1. cubic perovskite GeO₃Ti: SCAN (remark: without LO-TO splitting) highest Γ-point phonon frequency 577 1/cm
2. KLaO₂ (R3̄m, #166), biaxially strained by +2.4% in the (101̄0) plane: PET-OMat-S+D3(BJ) (machine-learned potential) (remark: without LO-TO splitting) highest Γ-point phonon frequency 405 1/cm
3. zinc-blende HgSe (F-43m), +2.4% biaxial strain in the (111) plane: Stillinger-Weber (force field) (remark: without LO-TO splitting) highest Γ-point phonon frequency 211 1/cm [lab value: unstrained HgSe (F-43m): highest zone-centre phonon 133 cm⁻¹ (90 K, Raman scattering)]
4. AlAsGaSb (P3m1, #156), biaxially strained by -0.8% in the (0001) plane: DFT (PBE) (remark: without LO-TO splitting) highest Γ-point phonon frequency 318 1/cm
5. Ge3Si (P3m1), -1.5% biaxial strain in the (0001) plane: PET-OMat-S (machine-learned potential) (remark: without LO-TO splitting) highest Γ-point phonon frequency 393 1/cm
6. hexagonal BaO₃Ti (P6₃/mmc, #194): PET-MAD-S 1.6 (machine-learned potential) (remark: without LO-TO splitting) highest Γ-point phonon frequency 777 1/cm [lab value: BaO3Ti (P4mm): highest zone-centre phonon 515 cm⁻¹ (single crystal, Raman)]
7. antifluorite Li2S (Fm-3m): PET-MAD-S 1.6 (machine-learned potential) (remark: without LO-TO splitting) highest Γ-point phonon frequency 373 1/cm [lab value: highest zone-centre phonon 373 cm⁻¹ (powder, Raman spectroscopy)]
8. naquite (FeSi), uniaxially strained by -1.6% along [111]: r2SCAN meta-GGA (remark: without LO-TO splitting) highest Γ-point phonon frequency 505 1/cm [lab value: unstrained FeSi (cubic B20, P213): highest zone-centre phonon 454 cm⁻¹ (single crystal, 4 K, far-infrared reflectivity)]
9. InSb: DFT (PBE) (remark: without LO-TO splitting) highest Γ-point phonon frequency 165 1/cm [lab value: highest zone-centre phonon 180 cm⁻¹ (zinc blende, Raman spectroscopy)]
10. ordered ZnTe₀.₂₅Se₀.₇₅ (P4̄3m, #215), at 2 GPa: DFT (PBE) (remark: without LO-TO splitting) highest Γ-point phonon frequency 205 1/cm
11. HgTe (F-43m): r2SCAN meta-GGA (remark: without LO-TO splitting) highest Γ-point phonon frequency 102 1/cm [lab value: HgTe (zinc blende, F-43m): highest zone-centre phonon 116 cm⁻¹ (film, 1.5 K, resonant Raman scattering)]
12. CaO₂Zn (P4̄m2, #115): MACE-MPA-0+D3(BJ) (machine-learned potential) (remark: without LO-TO splitting) highest Γ-point phonon frequency 475 1/cm
13. Ag₃Cu₂PdSn₂ (Pm, #6): PET-OMat-S (machine-learned potential) (remark: without LO-TO splitting) highest Γ-point phonon frequency 173 1/cm
14. GePdNi2Si4 (Pm): PET-OMat-S (machine-learned potential) (remark: without LO-TO splitting) highest Γ-point phonon frequency 377 1/cm
15. α-quartz O₂Si (P3₂21, #154), biaxially strained by -2.4% in the (0001) plane: DFT (PBE) (remark: without LO-TO splitting) highest Γ-point phonon frequency 1132 1/cm [lab value: unstrained O2Si (P3221): highest zone-centre phonon 1157 cm⁻¹ (1.5 K, infrared reflectivity fit)]
16. Hg₃Mg₂S₈Zn₃ (P3m1, #156): PET-OMAD-S (machine-learned potential) (remark: without LO-TO splitting) highest Γ-point phonon frequency 395 1/cm
17. In₄SSe₂Te (P3m1, #156): MACE-MPA-0+D3(BJ) (machine-learned potential) (remark: without LO-TO splitting) highest Γ-point phonon frequency 253 1/cm
18. SiGe7 (Pmm2), +1.5% shear strain between [100] and [010]: DFT-LDA (remark: without LO-TO splitting) highest Γ-point phonon frequency 397 1/cm
19. CGeSi₂ (I4̄2d, #122), biaxially strained by -0.75% in the (100) plane: PET-OMat-S (machine-learned potential) (remark: without LO-TO splitting) highest Γ-point phonon frequency 695 1/cm
20. ordered Ge₀.₃₇₅Si₀.₆₂₅ (Amm2, #38), (001) plane strained biaxially by +4.5%, remaining dimensions unchanged: r2SCAN meta-GGA (remark: without LO-TO splitting) highest Γ-point phonon frequency 436 1/cm
21. LuO₄Ta (P4̄m2, #115): SevenNet-l3i5+D3(BJ) (machine-learned potential) (remark: without LO-TO splitting) highest Γ-point phonon frequency 696 1/cm
22. GaBP2 (P-4m2), at 1.5 GPa: MACE-MPA-0 (machine-learned potential) (remark: without LO-TO splitting) highest Γ-point phonon frequency 498 1/cm
23. LiBiNF (R3m): PET-MAD-S 1.6+D3(BJ) (machine-learned potential) (remark: without LO-TO splitting) highest Γ-point phonon frequency 525 1/cm
24. beta-tin Si (I4₁/amd, #141), biaxially strained by -1% in the (001) plane: PET-OMAD-S (machine-learned potential) (remark: without LO-TO splitting) highest Γ-point phonon frequency 360 1/cm [lab value: unstrained Si (diamond cubic, Fd-3m): highest zone-centre phonon 520 cm⁻¹ (single crystal, micro-Raman)]
25. F₃Li₂Na (Immm, #71): SevenNet-l3i5 (machine-learned potential) (remark: without LO-TO splitting) highest Γ-point phonon frequency 420 1/cm
26. zinc blende BN, biaxially strained by -1.5% in the (111) plane: DFT (PBEsol) (remark: without LO-TO splitting) highest Γ-point phonon frequency 1099 1/cm [lab value: unstrained BN (zinc blende (cubic), F-43m): highest zone-centre phonon 1056 cm⁻¹ (Raman scattering)]
27. ordered TiSi₀.₅Ge₀.₅ (C2/m, #12), biaxially strained by +2% in the (001) plane: DFT (PBE) (remark: without LO-TO splitting) highest Γ-point phonon frequency 320 1/cm
28. BaO₆Ru₂Sr (Imm2, #44): MACE-MPA-0 (machine-learned potential) (remark: without LO-TO splitting) highest Γ-point phonon frequency 568 1/cm
29. InAlZnO4 (R3m): DFT (PBE) (remark: without LO-TO splitting) highest Γ-point phonon frequency 652 1/cm
30. ordered Sn₀.₅Ge₀.₅Te, atomically thin sheet: DFT (PBEsol) (remark: without LO-TO splitting) highest Γ-point phonon frequency 184 1/cm
31. PtSe₂, atomically thin sheet: GFN1-xTB (tight binding) (remark: without LO-TO splitting) highest Γ-point phonon frequency 218 1/cm
32. B₂FePd (Amm2, #38): SevenNet-0 (machine-learned potential) (remark: doubtful: it relaxed to a cell whose proportions differ from the given one's by over 8%; without LO-TO splitting) highest Γ-point phonon frequency 710 1/cm